When CoNi3Si8 in C2/m (+1% uniaxial deformation along [010]) is calculated with GFN1-xTB (tight binding), the volume per atom is 14.6 Å³/atom.

When PdPtSi2 in P21/m is calculated with DFT-PBE, the volume per atom is 15.2 Å³/atom.

When cubic AlCs3F6 (+1% uniaxial deformation along [111]) is calculated with DFT-PBE, the volume per atom is 21.0 Å³/atom. When unstrained AlCs3F6 (Fm-3m) is measured, the volume is 20.26 Å³/atom (diffraction).

We ran SevenNet-l3i5 (machine-learned potential) on HfNb3O8 in Immm and found that its volume per atom is 12.4 Å³/atom.